[DFT (PBE)] Sb2AsPF (space group C2/m, monoclinic): a = 11.40 angstrom, length of lattice vector b = 3.942 angstrom, c-axis lattice parameter = 11.90 angstrom, crystal density = 5.034 g cm⁻³, average distance from each atom to its closest neighbor = 2.362 angstrom, angle β between the conventional lattice vectors a and c = 114.6 deg
[DFT-LDA] β-NaFeO2-type magnesium silicon nitride, substitutional sulfur impurity at the nitrogen site (site 1 of 2), 1/16 substitution (remark: doubtful: it includes the strain energy of another functional's geometry): substitution energy = 4.52 eV
[DFT (PBE)] (010) PdNiGe surface (space group Amm2, orthorhombic), thickness t = 5.5 Å: E_vac − E_F = 4.61 eV
[DFT (PBEsol)] Ti5Se4 (space group I4/m, tetragonal): DOS near E_F (about ±0.4 eV) = 0.745 states/eV per atom
[DFT (PBEsol)] ordered Hf0.5Ti0.5O2 (space group I4_1/a, tetragonal): crystal density = 7.631 g cm⁻³, average distance from each atom to its closest neighbor = 1.896 angstrom, a = 4.940 angstrom, c-axis lattice parameter = 10.36 angstrom, average bond length from Hf to its 4 closest atoms = 2.134 angstrom, average bond length from Ti to its 4 closest atoms = 1.848 angstrom [expt.: Hf0.5Ti0.5O2 (Pbcn): density 7.21 g/cm³]
[r²SCAN+SOC] B2 ScAl (space group Pm-3m), Pd substituting for Al, 1 in 16 (remark: doubtful: it includes the strain energy of another functional's geometry): substitution energy = -0.66 eV
[PBEsol+D3(BJ)] (100) ordered CdSe0.5Te0.5 surface (space group Pmn2_1, orthorhombic), thickness t = 4.4 Å: E_vac − E_CBM = 3.34 eV
[DFT (PBEsol)] Li2ZnSi3 (space group P3m1, trigonal) (remark: doubtful: it includes the strain energy of another functional's geometry): E_f = -0.15 eV atom⁻¹
[PBE+D3(BJ)] tellurium disulfide (space group C2, monoclinic): crystal density = 4.306 g cm⁻³, average distance from each atom to its closest neighbor = 2.238 angstrom, length of lattice vector b = 3.969 angstrom, c-axis lattice parameter = 4.982 angstrom, angle β between the conventional lattice vectors a and c = 90.89 deg, average bond length from S to its 2 closest atoms = 2.310 angstrom
[DFT (PBEsol)] (001) Ti2MoSi6 surface (space group C222, orthorhombic), thickness t = 6.5 Å: DOS near E_F (about ±0.2 eV) = 0.864 states/eV per atom
[DFT (r2SCAN)] Mg2Sc (space group P63/mmc), neutral Sc vacancy, 24-atom cell: DOS near E_F (about ±0.4 eV) = 0.966 states/eV per atom
[DFT (r2SCAN)] (10-10) HfNb2Zr3C3N3 surface (space group P31m, trigonal), thickness t = 14.3 Å: E_vac − E_F = 3.56 eV
[DFT-LDA] MoReS3Te (space group P3m1, trigonal), substitutional chlorine impurity at the sulfur site (site 3 of 3), x_Cl = 8.33%: DOS near E_F (about ±0.4 eV) = 0.438 states/eV per atom
[DFT (PBEsol)] Y2Sc2InN5 (space group R-3m, rhombohedral): computed largest energy gap near the Fermi level = 0.499 eV, computed energy gap between occupied and unoccupied states = 0.499 eV
[PET-OMAD-S (machine-learned potential)] ZrTi2N3 (space group Immm): bulk modulus B = 258 GPa
[DFT (PBEsol)] Co4Ti3Al (space group Im-3m, cubic): DOS near E_F (about ±0.4 eV) = 0.889 states/eV per atom, spin polarization ratio near the Fermi energy = 20.41 %, largest on-site spin moment = 0.522 μB
[DFT-LDA] Hf2TiCN2 (space group P3m1, trigonal), substitutional silicon impurity at the carbon site, 1/4 substitution (remark: doubtful: it includes the strain energy of another functional's geometry): substitution energy = 3.68 eV
[hybrid DFT (HSE06)] Ga2Al2SnO8 (space group C2/m, monoclinic), neutral oxygen-site vacancy (site 3 of 4), periodic cell with 39 atoms: computed largest energy gap near the Fermi level = 2.960 eV, computed energy gap between occupied and unoccupied states = 2.960 eV
[DFT (PBEsol)] (010) Si2GeN4 surface (space group P2_1/m, monoclinic), thickness t = 5.9 Å: computed lowest direct bandgap = 1.659 eV
[HSE06@PBE] defect chalcopyrite mercury gallium selenide (space group I-4, tetragonal), substitutional aluminum impurity at the gallium site (site 2 of 2), 1/10 substitution: computed largest energy gap near the Fermi level = 1.801 eV, computed energy gap between occupied and unoccupied states = 1.801 eV [expt.: undoped HgGa2Se4 (I-4): band gap 1.93 eV (a direct gap, at an unstated temperature)]
[DFT (r2SCAN)] C49 titanium disilicide, substitutional antimony impurity at the silicon site (12-fold site), x_Sb = 5%: DOS near E_F (about ±0.4 eV) = 0.320 states/eV per atom
[DFT (PBEsol)] (010) C54 titanium digermanide surface (space group Fddd, orthorhombic), thickness t = 10.7 Å: E_vac − E_F = 4.62 eV
[WC] (11-20) ordered In0.5Ga0.5N surface (space group P3m1, trigonal), thickness t = 6.7 Å: computed lowest direct bandgap = 1.042 eV [expt.: In0.5Ga0.5N (alloy, wurtzite, P63mc): band gap 1.75 eV (film, 295 K, optical absorption)]
[DFT (PBEsol)] (010) ordered In0.25Ga0.75N surface (space group Cm, monoclinic), thickness t = 8.2 Å: ionisation energy = 5.65 eV
[DFT (PBEsol)] ordered Ge0.75Si0.25 (space group P6_3mc, hexagonal), substitutional aluminum impurity at the germanium site (next to 1 Ge and 3 Si), 16.7% Al doping, -1.6% biaxial strain in the (0001) plane (remark: doubtful): net μ_spin per cell = 0.241 μB, largest on-site spin moment = 0.045 μB
[DFT (r2SCAN)] HfPtSi2 (space group Pmc21), (010) surface, 6.8 Å film: DOS near E_F (about ±0.2 eV) = 0.631 states/eV per atom
[DFT (PBEsol)] (010) baddeleyite-type hafnium oxide surface, thickness t = 7.7 Å: surface energy σ = 2.73 J/m2
[PET-MAD-S 1.6 (machine-learned potential)] Ga4PBi2Sb (space group I-42m, tetragonal): E_f = -0.14 eV atom⁻¹
[DFT (PBE)] 2H delafossite copper gallium oxide: a = 3.014 angstrom, c-axis lattice parameter = 11.55 angstrom, crystal density = 6.039 g cm⁻³, average distance from each atom to its closest neighbor = 1.906 angstrom, minimum nearest-neighbour distance = 1.869 angstrom [expt.: CuGaO2 (R-3m): density 6.034 g/cm³ (X-ray)]
[DFT (PBE)] ordered Hf0.5Ti0.5Si2 (space group Amm2, orthorhombic): a = 3.619 angstrom, length of lattice vector b = 3.612 angstrom, c-axis lattice parameter = 14.12 angstrom, crystal density = 6.095 g cm⁻³, average distance from each atom to its closest neighbor = 2.538 angstrom, minimum nearest-neighbour distance = 2.409 angstrom
[HSE06@PBE] (10-10) GeHfO4 surface (space group P6_3mc, hexagonal), thickness t = 5.2 Å: E_vac − E_CBM = 4.08 eV
[PBE+D3(BJ)] ordered GaSe0.875S0.125 (space group P3m1, trigonal): a = 3.758 angstrom, c-axis lattice parameter = 31.69 angstrom